{"compound": "wolframite InTaO4", "space_group": "P2/c", "system": "on the r2SCAN structure", "method": "B3LYP", "computed least direct gap [eV]": 5.78}
{"compound": "NiSO4·H2O", "space_group": "C2/c", "method": "B3LYP", "computed least direct gap [eV]": 5.25}
{"compound": "tetragonal Be4B", "space_group": "P4/nmm", "experiment": "shear modulus 135 GPa (ceramic, contains BeO and BeB2 impurities, some porosity), Poisson's ratio 0.094 (ceramic, 1.5% voids)", "method": "vdW-DF-cx", "isotropic shear modulus [GPa]": 146, "isotropic Young's modulus [GPa]": 320, "isotropic Poisson's ratio": 0.0959, "elastic constant C11 [GPa]": 355, "elastic constant C12 [GPa]": -14.0, "elastic constant C13 [GPa]": 51.1}
{"compound": "B20 FeGe", "experiment": "a = 4.7 Å (B20)", "method": "DFT (PBEsol)", "lattice constant a [Å]": 4.596}
{"compound": "delafossite CuInO2", "space_group": "R-3m", "experiment": "highest zone-centre phonon 678 cm⁻¹ (3-layer polytype, powder, Raman)", "method": "vdW-DF2", "remark": "without LO-TO splitting", "top optical phonon [cm⁻¹]": 592}
{"compound": "tetragonal Ba4Ga4SnSe12", "space_group": "P-42_1c", "method": "r2SCAN meta-GGA", "energy of formation [eV per atom]": -1.39}
{"compound": "NaInO2", "space_group": "R-3m", "method": "LAK", "energy of formation [eV per atom]": -1.96}
{"compound": "BN", "space_group": "F-43m", "system": "on the r2SCAN structure", "experiment": "refractive index 2.1 (zinc blende, 300 K, infrared); BN (hexagonal layered (hBN), P63/mmc): size of the birefringence 0.9 (single crystal, at 250 nm, optically negative, imaging spectroscopic ellipsometry)", "method": "r²SCAN with independent particles and HSE06's gap, at 589 nm", "refractive index": 2.06, "birefringence": 0.000}
{"compound": "B2 TiFe", "experiment": "formation enthalpy -45 kJ/mol (298 K, solution calorimetry in liquid Al)", "method": "revPBE+D3", "energy of formation [eV per atom]": -0.48}
{"compound": "W", "space_group": "Im-3m", "experiment": "a = 3.16 Å (bcc, pyrolytic deposit)", "method": "rev-vdW-DF2", "lattice constant a [Å]": 3.168}
{"compound": "hexagonal WB4", "space_group": "P6_3/mmc", "experiment": "WB4 (hexagonal hP10, P63/mmc): bulk modulus 262.5 GPa (single crystal, 295 K, single-crystal X-ray diffraction under pressure to 54 GPa)", "method": "r²SCAN+D4", "bulk modulus [GPa]": 310}
{"compound": "MgGa2S4", "space_group": "C2/c", "method": "DFT-LDA", "lattice constant a [Å]": 12.518, "lattice constant b [Å]": 22.350, "lattice constant c [Å]": 6.317, "cell angle β [degrees]": 108.84}
{"compound": "hexagonal VCo3", "space_group": "P6_3/mmc", "experiment": "VCo3 (P6/mmm): volume 11.21 Å³/atom (diffraction)", "method": "rev-vdW-DF2", "volume [Å³ per atom]": 10.6}
{"compound": "cubic NaClO3", "experiment": "a = 6.568 Å (298 K)", "method": "vdW-DF3-opt2", "lattice constant a [Å]": 6.534}
{"compound": "rhombohedral VCl3", "space_group": "R-3", "method": "HSE06 hybrid DFT", "spin moment of V [μB]": 1.75}
{"compound": "L12 ZrRh3", "space_group": "Pm-3m", "experiment": "a = 3.887 Å (diffraction)", "method": "r²SCAN0", "lattice constant a [Å]": 3.898}
{"compound": "alpha-AlO(OH)", "experiment": "a = 9.421, b = 2.845, c = 4.401 Å (diffraction, on the paper's own axes)", "method": "vdW-DF3-opt2", "lattice constant a [Å]": 9.454, "lattice constant b [Å]": 2.856, "lattice constant c [Å]": 4.395}
{"compound": "rutile ZnF2", "method": "r²SCAN+rVV10", "remark": "the highest of several in any direction", "LO phonon at Γ [cm⁻¹]": 517}
{"compound": "Be3Mn4Si3O12S", "space_group": "P-43n", "method": "rev-vdW-DF2", "computed band gap [eV]": 2.47}
{"compound": "L12 Cu3Au", "experiment": "Debye temperature 284 K", "method": "r2SCAN meta-GGA", "longitudinal speed of sound [km/s]": 4.31, "transverse speed of sound [km/s]": 2.04, "Debye temperature [K]": 287}
{"compound": "monoclinic Li2SO4·H2O", "space_group": "P2_1", "experiment": "a = 5.448, b = 4.834, c = 8.141 Å (single crystal, 90 K, single-crystal X-ray diffraction, on the paper's own axes)", "method": "HSE06+D3", "lattice constant a [Å]": 5.394, "lattice constant b [Å]": 4.768, "lattice constant c [Å]": 8.059, "cell angle β [degrees]": 107.27}
{"compound": "CuAl2-type Mn2B", "experiment": "volume 9.29 Å³/atom (diffraction)", "method": "revTPSS", "volume [Å³ per atom]": 8.7}
{"compound": "orthorhombic Li2SiO3", "space_group": "Cmc2_1", "experiment": "a = 9.36, b = 5.395, c = 4.675 Å (diffraction, on the paper's own axes)", "method": "PBE+D3", "lattice constant a [Å]": 9.327, "lattice constant b [Å]": 5.349, "lattice constant c [Å]": 4.667}
{"compound": "CaSnSiO5", "space_group": "C2/c", "experiment": "static permittivity 11.4 (polycrystal, microwave dielectric measurement)", "method": "HSEsol", "static permittivity": 19.3}
{"compound": "monoclinic BaIn2O4", "space_group": "P2_1/c", "experiment": "volume 14.68 Å³/atom (diffraction)", "method": "MS2", "volume [Å³ per atom]": 14.8}
{"compound": "orthorhombic Ba5In4Te4S7", "space_group": "Imm2", "experiment": "band gap 2.13 eV (optical absorption edge)", "method": "r2SCAN meta-GGA", "computed least direct gap [eV]": 1.64}
{"compound": "YAu2", "space_group": "I4/mmm", "method": "rev-vdW-DF2", "volume [Å³ per atom]": 20.8}
{"compound": "Cr2AlC MAX phase", "space_group": "P6_3/mmc", "method": "optB86b-vdW", "spin moment of Cr [μB]": 0.47, "spin moment of C [μB]": 0.02}
{"compound": "NaSmP2S6", "space_group": "P21/c", "experiment": "volume 21.80 Å³/atom (diffraction)", "method": "revPBE+D3", "volume [Å³ per atom]": 20.6}
{"compound": "monoclinic BaCuB2O5", "space_group": "C2", "experiment": "volume 13.04 Å³/atom (diffraction)", "method": "r²SCAN0", "volume [Å³ per atom]": 13.0}
{"compound": "Si", "experiment": "shear modulus 66.6 GPa (isotropic aggregate from single-crystal elastic data), Young's modulus 165 GPa (bulk), Poisson's ratio 0.28 (298 K), C11 167 GPa, C12 63.9 GPa (diamond cubic, single crystal, 300 K, picosecond acoustics phonon imaging), C13 67.4 GPa (single crystal, sample axes, axes 1 and 2 not cube axes, laser ultrasonics group velocity)", "method": "vdW-DF2", "isotropic shear modulus [GPa]": 63.8, "isotropic Young's modulus [GPa]": 150, "isotropic Poisson's ratio": 0.179, "elastic constant C11 [GPa]": 144, "elastic constant C12 [GPa]": 45.0, "elastic constant C13 [GPa]": 45.0}
{"compound": "Pd", "experiment": "volume 14.71 Å³/atom (diffraction)", "method": "PBE0", "volume [Å³ per atom]": 15.0}